Calculated properties

| compound | symmetry | system | experiment | method | remark | result |
|---|---|---|---|---|---|---|
| InAl2Sb3 | P3m1 | - | - | HSE06@PBE | - | theoretical Eg 1.36 eV |
| Cs2Ag2Br5I | Fmm2 | - | - | DFT-PBEsol | doubtful: it includes the strain energy of another functional's geometry | formation energy -1.03 eV atom⁻¹ |
| InTaS₂Se₂ | #6 | (100) biaxial strain, ε = +1% | - | PBE+D3(BJ) | - | distance from tantalum to the furthest atom in its first coordination sphere 2.691 angstrom; strain component in the direction normal to (100) -0.271 % |
| α-PbO2-type titanium(IV) oxide | - | (010) biaxial strain, ε = -2.4% | TiO2 (Pbcn): a = 4.531, b = 5.501, c = 4.906 Å (powder, on the paper's own axes); unstrained TiO2 (srilankite, Pbcn): density = 4.37 g/cm³ | DFT-PBEsol | - | unit cell dimension a 4.432 angstrom; lattice constant b 5.642 angstrom; c lattice constant 4.769 angstrom; volumetric mass density 4.449 g cm⁻³; average nearest-neighbor distance 1.856 angstrom; min. Ti–1NN distance 1.856 angstrom |
| ScIn₃Al₂N₆ | #156 | - | - | PET-OMAD-S (machine-learned potential) | without LO-TO splitting | highest Γ-point phonon frequency 755 cm^-1 |
| GaS (gallium monosulfide) | - | ultrathin sheet, +0.5% in-plane uniaxial strain perpendicular to the shortest lattice vector | - | PET-MAD-S 1.6 (machine-learned potential) | - | E(ε) − E(0) 0.384 meV atom⁻¹; in-plane uniaxial stress (+ tensile, − compressive) 0.404 N/m |
| ordered Zr₀.₅Ti₀.₅NbSi₂ | #25 | - | - | DFT-PBE | - | formation energy -0.45 eV atom⁻¹ |
| Pb₂TiSnO₆ | #123 | - | - | MACE-MPA-0 (machine-learned potential) | - | cell volume per atom 13.2 Å³ per atom |
| YGa₂AlN₄ | #6 | +0.8% strain applied along the [100] axis | - | DFT-PBEsol | - | theoretical Eg 1.33 eV |
| Cd₄Zn₂SSe₅ | #156 | (0001) biaxial strain, ε = -0.5% | - | LAK | - | reciprocal of the direction-averaged inverse hole effective mass 0.430 mₑ |
| Ag₂PbGeS₄ | #12 | - | Ag2PbGeS4 (phase not stated): formation enthalpy = -303.6 kJ/mol (298 K, saturated solid solution based on the compound, extrapolated from 240-290 C, EMF) | LAK | doubtful: it includes the strain energy of another functional's geometry | formation energy -0.23 eV atom⁻¹ |
| Ba2Sn | Pnma | - | - | DFT-PBE | - | cell volume per atom 44.8 Å³ per atom |
| ZrNiSi2 | Pmn21 | - | - | DFT-PBE | - | density of electronic states g(E) within roughly 0.2 eV on either side of the Fermi level 0.295 states/eV per atom |
| PbCdS₂ | #8 | -2.25% strain applied along the [001] axis | - | DFT-PBE | - | unit cell dimension a 21.19 angstrom; lattice constant b 4.101 angstrom; c lattice constant 6.889 angstrom; volumetric mass density 6.744 g cm⁻³; average nearest-neighbor distance 2.789 angstrom; min. Pb–1NN distance 2.901 angstrom |
| CuNi₅F₁₂ | #65 | - | - | PBE+U | - | total magnetic moment per atom 0.06 μ_B/atom |
| AlBN₂ | #115 | - | - | PET-OMAD-S+D3(BJ) (machine-learned potential) | - | cell volume per atom 7.9 Å³ per atom |
| LuBiAl₂O₆ | #123 | - | - | hybrid DFT (HSE06) | - | theoretical minimum vertical band gap 4.208 eV |
| In₆AlN₅As₂ | #160 | - | - | PET-OMat-S (machine-learned potential) | - | formation energy 0.06 eV atom⁻¹ |
| AgCuO | Cmme | - | - | DFT-PBEsol | - | theoretical Eg 0.27 eV |
| CsCl-type AlRu | - | - | volume = 13.39 Å³/atom (diffraction) | DFT-PBE | - | cell volume per atom 13.5 Å³ per atom |
| ordered Sn₀.₁Si₀.₄Ge₀.₅ | #119 | +2% strain applied along the [001] axis | - | DFT-PBEsol | - | E(ε) − E(0) 2.644 meV atom⁻¹; uniaxial stress (+ tensile, − compressive) 1.976 GPa |
| wurtzite cadmium(II) selenide | - | (0001) biaxial strain, ε = -1.2% | - | DFT (r2SCAN) | - | frequency of the lowest Γ-point optical mode (negative values denote imaginary frequencies) 32.43 cm^-1 |
| defect chalcopyrite mercury selenogallate | - | - | - | PET-OMAD-S (machine-learned potential) | - | cell volume per atom 25.3 Å³ per atom |
| Au₇Cu₃ | #5 | (100) biaxial strain, ε = -3% | - | DFT-PBE | - | unit cell dimension a 10.30 angstrom; lattice constant b 4.845 angstrom; c lattice constant 7.023 angstrom; volumetric mass density 15.81 g cm⁻³; average nearest-neighbor distance 2.689 angstrom; min. Cu–1NN distance 2.640 angstrom |
| Mg7SeSTe5 | Cm | - | - | DFT (LDA) | - | formation energy -0.97 eV atom⁻¹ |
| ordered GaTe₀.₅Se₀.₅ | #187 | - | - | PBEsol+D3(BJ) | - | frequency of the lowest Γ-point optical mode (negative values denote imaginary frequencies) 23.74 cm^-1 |
| BaNi2V2O8 | R-3 | - | volume = 12.58 Å³/atom (diffraction) | CHGNet 0.3.0 (machine-learned potential) | - | cell volume per atom 13.4 Å³ per atom |
| ordered SrHf₀.₅Ti₀.₅O₃ | #38 | - | - | MACE-MPA-0 (machine-learned potential) | without LO-TO splitting | highest Γ-point phonon frequency 778 cm^-1 |
| GeSi₂O₆ | #21 | (001) biaxial strain, ε = -1% | - | PET-OMat-S+D3(BJ) (machine-learned potential) | - | cell volume per atom 14.6 Å³ per atom |
| CdZn3O4 | Amm2 | +1% biaxial strain in the (001) plane | - | DFT-PBE | doubtful: the gap is so narrow that the bands may be inverted | reciprocal of the direction-averaged inverse hole effective mass 0.188 mₑ |
| HfTaGe2Si2 | C2 | - | - | DFT-PBE | - | density of electronic states g(E) within roughly 0.2 eV on either side of the Fermi level 0.279 states/eV per atom |
| hcp metallic silver | - | - | volume = 17.81 Å³/atom (diffraction) | DFT-PBEsol | - | cell volume per atom 16.7 Å³ per atom |